Calculated properties

crystal	space group	case	method	remark	result	experimental value
KAg2SbS3	P-1	-	RPBE	-	average volume per atom 28.0 Å^3/atom	volume = 24.70 Å³/atom (293 K, diffraction)
ZrAu2	I4/mmm	-	DFT-r2SCAN	-	length of lattice vector a 3.573 Å; cell length c 8.814 Å	a = 3.53 Å (MoSi2 type)
chalcopyrite CuGaTe2	I-42d	-	vdW-DF3-opt2	-	length of lattice vector a 6.048 Å; cell length c 12.077 Å	a = 5.994, c = 11.91 Å (chalcopyrite)
InTe	Fm-3m	-	LAK	-	E_form -0.36 eV/atom	InTe (I4/mcm): formation enthalpy = -17.2 kcal/mol, or -0.373 eV/atom (298 K)
antifluorite Na2S	-	-	BEEF-vdW, with its ensemble's spread	-	E_form -1.14 eV/atom	formation enthalpy = -372 kJ/mol (cubic, 298 K)
antifluorite Li2S	Fm-3m	-	DFT-r2SCAN	-	E_form -1.51 eV/atom	formation enthalpy = -441.4 kJ/mol (298 K)
Hg3Se2Br2	C2/m	on the r2SCAN+rVV10 structure	HLE17	-	calculated band gap Eg 1.98 eV	band gap = 2.22 eV (direct)
RbClO3	R3m	-	DFT (LDA)	-	average volume per atom 15.5 Å^3/atom	volume = 17.51 Å³/atom (diffraction)
cubic antiperovskite MgNi3C	-	-	vdW-DF-cx	-	length of lattice vector a 3.786 Å	a = 3.811 Å (cubic antiperovskite)
Bi4GeTe7	P-3m1	-	PBE+D3	-	length of lattice vector a 4.350 Å; cell length c 23.677 Å	a = 4.36, c = 23.92 Å (powder XRD)
Bi2Mo3O12	P21/c	-	HSE06+D3	D3 may have made this false	calculated band gap Eg 3.75 eV	band gap = 2.88 eV
monoclinic GaTe	C2/m	-	DFT-HSE06	without LO-TO splitting	highest-frequency Γ mode without LO–TO splitting 284 cm^-1	highest zone-centre phonon = 284 cm⁻¹ (Raman scattering)
fergusonite LaNbO4	-	-	DFT (LDA)	-	length of lattice vector a 7.158 Å; unit-cell edge length b 11.266 Å; cell length c 5.101 Å; unit-cell angle β 129.74 deg	a = 7.358, b = 11.538, c = 5.213 Å (single crystal, single-crystal X-ray diffraction, on the paper's own axes)
Magnéli phase V5O9	-	-	DFT-PBEsol	-	local spin moment on V 1.18 μ_B	-
B2 HfRu	Pm-3m	-	SCAN	-	length of lattice vector a 3.209 Å	a = 3.225 Å (diffraction)
Ba3Cr2O8	R-3m	-	r²SCANh	-	length of lattice vector a 5.741 Å; cell length c 21.323 Å	a = 5.742, c = 21.387 Å (rhombohedral R-3m, hexagonal axes, 300 K, hexagonal setting, powder neutron diffraction)
Heusler Ni2VSn	-	-	vdW-DF-cx	-	length of lattice vector a 5.981 Å	a = 6.04 Å (L2_1)
fluorite-type SrCl2	Fm-3m	-	HSEsol	-	calculated minimum direct band gap 6.68 eV	band gap = 7.5 eV
orthorhombic FeTe2	-	on the r2SCAN structure	r²SCAN0	-	calculated band gap Eg 1.89 eV	band gap = 0.35 eV (electrical transport)
ThCr2Si2-type BaPd2As2	I4/mmm	-	r²SCAN+rVV10	-	length of lattice vector a 4.486 Å; cell length c 10.396 Å	a = 4.486, c = 10.315 Å (high-temperature form, ThCr2Si2 type)
La4Cu6MnS10	P-1	-	RPBE	-	E_form -1.14 eV/atom	-
Cr2AlC MAX phase	-	-	vdW-DF-cx	-	single-crystal elastic constant C33 366 GPa; single-crystal elastic constant C44 140 GPa; single-crystal elastic constant C66 146 GPa	-
Zn2P2S6	C2/m	-	BLYP	it relaxed far from the starting structure	length of lattice vector a 6.157 Å; unit-cell edge length b 10.667 Å; cell length c 12.694 Å; unit-cell angle β 101.17 deg	a = 5.958, b = 10.325, c = 6.765 Å (monoclinic layered, single crystal, single-crystal XRD, on the paper's own axes)
filled skutterudite CeOs4P12	-	-	PBE+D3	-	polycrystalline shear modulus G 125 GPa; orientation-averaged Young's modulus 307 GPa; polycrystalline Poisson's ratio ν 0.231; single-crystal elastic constant C11 363 GPa; single-crystal elastic constant C12 104 GPa; single-crystal elastic constant C13 104 GPa	-
antifluorite Mg2Pb	-	-	HSE06+D3	-	polycrystalline shear modulus G 35.2 GPa; orientation-averaged Young's modulus 85.0 GPa; polycrystalline Poisson's ratio ν 0.208; single-crystal elastic constant C11 87.7 GPa; single-crystal elastic constant C12 29.0 GPa; single-crystal elastic constant C13 29.0 GPa	shear modulus = 28.4 GPa (Voigt average from measured stiffnesses), Young's modulus = 68.2 GPa, Poisson's ratio = 0.21, C11 = 71.7 GPa, C12 = 22.1 GPa
In2BP3O12	P6_3/m	-	MS2	-	E_form -2.14 eV/atom	-
tephroite (Mn2SiO4)	-	-	DFT-PBEsol	-	local spin moment on Mn 4.08 μ_B	ordered moment = 2.56 μB (tephroite, single crystal, for Mn, 20 K, M1 site, antiferromagnetic component, in applied magnetic field, polarized neutron diffraction)
Ba2In2Se5	Pbca	-	B3LYP	-	E_form -1.49 eV/atom	-
LuNi	Pnma	-	vdW-DF3-opt2	-	average volume per atom 18.2 Å^3/atom	-
rock-salt BaS	Fm-3m	on the r2SCAN+rVV10 structure	G₀W₀@HSE06	-	calculated band gap Eg 4.09 eV	band gap = 3.8 eV (rock salt, indirect)
MnPS3	C2/m	-	HSEsol	in its own antiferromagnetic order	total magnetic moment per atom 0.00 Bohr magnetons per atom	-
tetragonal CsAuBr3 perovskite	I4/mmm	-	PBE+D3	-	calculated minimum direct band gap 0.44 eV	optical gap = 1.6 eV (distorted perovskite, optical reflectivity)